Calculated properties

DFT (LDA) gives Si substituting for Ge (next to 1 Al, 4 In and 4 Mn) in InMn2AlGe2 (space group P4mm) (25% Si) a DOS near EF (about ±0.4 eV) of 0.646 states/eV per atom, a spin polarization near the Fermi level of -34.91 %, a total spin magnetic moment of the cell of 6.873 μB and a maximum spin magnetic moment on a single atom of 1.723 μB.
DFT (PBE) predicts that Zn substituting for Fe in C15 HfFe2 (space group Fd-3m) (1 in 16) has a DOS near EF (about ±0.4 eV) of 0.793 states/eV per atom, a spin polarization near the Fermi level of -11.60 %, a total spin magnetic moment of the cell of 22.88 μB and a maximum spin magnetic moment on a single atom of 1.918 μB.
DFT (PBEsol) gives CSi7 (space group P1, No. 1) (at a (001) biaxial strain of -0.75%, indices referred to the ordered structure's axes) a DOS near EF (about ±0.4 eV) of 0.092 states/eV per atom.
LAK gives a Pb_Ge center in Si4Ge3C (space group P-43m, No. 215) (1/12 substitution) a DOS near EF (about ±0.4 eV) of 0.059 states/eV per atom.
DFT (PBEsol) gives Ti2TaVGe4Si4 (space group C222, No. 21) a DOS near EF (about ±0.4 eV) of 0.344 states/eV per atom and an enthalpy of mixing ΔH_mix from the F222 end members TiTaGe2Si2 and TiVGe2Si2 of 1.424 meV atom⁻¹.
DFT (PBE) gives a C_W^0 center (site 2 of 2) in WSiC2 (space group P3m1, No. 156) (32-atom supercell) a DOS near EF (about ±0.4 eV) of 0.299 states/eV per atom.
DFT (PBEsol) gives Rh substituting for Cr in AuCr2GaO4 (space group C2/m) (under -1% of biaxial strain in the (001) plane (on the ordered crystal's own axes), 25% Rh) (remark: not the ground state) a DOS near EF (about ±0.4 eV) of 0.216 states/eV per atom, a spin polarization near the Fermi level of 24.77 %, a total spin magnetic moment of the cell of 8.702 μB and a maximum spin magnetic moment on a single atom of 2.261 μB.
AM05 predicts that Ti3Co4Al5 (space group Pm) has a DOS near EF (about ±0.4 eV) of 0.753 states/eV per atom.
DFT (PBE) gives a V_Ni^0 center in TiNiCu (space group I4mm, No. 107) (27-atom supercell) a DOS near EF (about ±0.4 eV) of 0.567 states/eV per atom.
DFT (PBE) predicts that InGa2AsSb2 (space group P3m1, No. 156) has a DOS near EF (about ±0.4 eV) of 0.091 states/eV per atom.
rev-vdW-DF2 gives W3NbS7Se (space group P3m1) a DOS near EF (about ±0.4 eV) of 0.212 states/eV per atom.
r2SCAN+rVV10 gives a Bi_Si center in ThRh2Si2 (space group I4/mmm, No. 139) (1/10 substitution) a DOS near EF (about ±0.4 eV) of 0.528 states/eV per atom.
vdW-DF-cx gives ordered BeSiAs1.5P0.5 (space group Pm, No. 6) a DOS near EF (about ±0.4 eV) of 0.071 states/eV per atom and an enthalpy of mixing ΔH_mix from the R3m end members BeSiP2 and BeSiAs2 of 16.14 meV atom⁻¹.
DFT (PBE) gives a Fe_Cr^0 center in spinel FeCr2O4 (28-atom supercell) (remark: doubtful) a DOS near EF (about ±0.4 eV) of 0.498 states/eV per atom and a spin polarization near the Fermi level of 49.99 %.
GFN1-xTB (tight binding) gives a 2D form of NbS2 a DOS near EF (about ±0.4 eV) of 0.910 states/eV per atom.
DFT (PBE) predicts that a v_V^0 center in VGe3 (space group Pm-3n, No. 223) (32-atom supercell) has a DOS near EF (about ±0.4 eV) of 0.667 states/eV per atom, a spin polarization near the Fermi level of -1.54 %, a total spin magnetic moment of the cell of 11.42 μB and a maximum spin magnetic moment on a single atom of 1.560 μB.
PBE+SOC predicts that a Pd_Ir center (next to 8 Ir and 4 Li) in LiIr3 (space group Imm2, No. 44) (16.7% Pd-doped) has a DOS near EF (about ±0.4 eV) of 0.723 states/eV per atom.
DFT (r2SCAN) predicts that TiNbO4 (space group F222, No. 22) (remark: doubtful) has a DOS near EF (about ±0.4 eV) of 0.409 states/eV per atom and a spin polarization near the Fermi level of 63.71 %.
DFT (r2SCAN) gives an O_i^0 center in C11b Hf2Cu (27-atom supercell) a DOS near EF (about ±0.4 eV) of 0.542 states/eV per atom.
DFT (PBEsol) gives a neutral Si vacancy (site 7 of 8) in HfTi7Si8 (space group Pm) (32-atom cell) a DOS near EF (about ±0.4 eV) of 0.523 states/eV per atom.
LAK predicts that a C_i^0 center in SbAs (space group R3m, No. 160) (32-atom supercell) has a DOS near EF (about ±0.4 eV) of 0.210 states/eV per atom.
r2SCAN+rVV10 gives MoReS3Te (space group P3m1, No. 156) a DOS near EF (about ±0.4 eV) of 0.304 states/eV per atom.
DFT (LDA) predicts that a neutral H interstitial in Hf2NbN3 (space group Immm) (30-atom cell) has a DOS near EF (about ±0.4 eV) of 0.290 states/eV per atom.
DFT (r2SCAN) gives a neutral Sn vacancy in SnSi7 (space group P3m1) (32-atom cell) a DOS near EF (about ±0.4 eV) of 0.209 states/eV per atom.
DFT (PBEsol) gives a Ge_As center in EuMnCoAs2 (space group I-4m2, No. 119) (25% Ge-doped) (remark: doubtful) a DOS near EF (about ±0.4 eV) of 1.196 states/eV per atom and a spin polarization near the Fermi level of 49.04 %.
DFT (PBE) gives a Hf_Ta center in TaRe (space group Cmmm, No. 65) (1/16 substitution) a DOS near EF (about ±0.4 eV) of 0.498 states/eV per atom.
DFT (LDA) predicts that Mg3SnSe4 (space group Pm-3m, No. 221) has a DOS near EF (about ±0.4 eV) of 0.085 states/eV per atom.
WC gives LaCrGe3 (space group P6_3/mmc, No. 194) a DOS near EF (about ±0.4 eV) of 0.389 states/eV per atom, a spin polarization near the Fermi level of -17.75 % and a maximum spin magnetic moment on a single atom of 1.321 μB. When it is measured, the ordered moment is 1.25 μB (hexagonal BaNiO3-type, for Cr).
DFT (PBE) predicts that TaReS2Te2 (space group Imm2, No. 44) has a DOS near EF (about ±0.4 eV) of 0.493 states/eV per atom.
DFT (PBEsol) predicts that a B_C center in Si3C (space group P3m1, No. 156) (1/9 substitution) has a DOS near EF (about ±0.4 eV) of 0.197 states/eV per atom.
DFT (PBEsol) predicts that a Ge_Si center (14-fold site) in Fe2Co6NiSi3 (space group P-3m1, No. 164) (16.7% Ge-doped) has a DOS near EF (about ±0.4 eV) of 0.861 states/eV per atom, a spin polarization near the Fermi level of -44.16 %, a total spin magnetic moment of the cell of 24.72 μB and a maximum spin magnetic moment on a single atom of 2.742 μB.
DFT (PBEsol) predicts that Co substituting for Fe in FePtNi (space group P3m1) (under -1% of biaxial strain in the (0001) plane, 25% Co) has a DOS near EF (about ±0.4 eV) of 0.948 states/eV per atom, a spin polarization near the Fermi level of -59.86 %, a total spin magnetic moment of the cell of 14.23 μB and a maximum spin magnetic moment on a single atom of 2.885 μB.